Simulation summary

formula & symmetry & experiment & functional & result \\
\hline
BaPtSe₆ & No. 2 & - & GGA-PBEsol & V/N 32.0 Å^3/atom \\
CaZnAsI & No. 166 & - & PET-OMat-S+D3(BJ) (machine-learned potential) & ΔHf -1.12 eV/atom \\
ReB2-type RuB2 & P63/mmc & RuB2 (Pmmn): volume 8.97 Å³/atom (diffraction) & PET-OMAD-S (machine-learned potential) & V/N 8.8 Å^3/atom \\
Al₂BP₂As & No. 156 & - & WC & directionally averaged hole effective mass (harmonic mean) 0.273 m_0 \\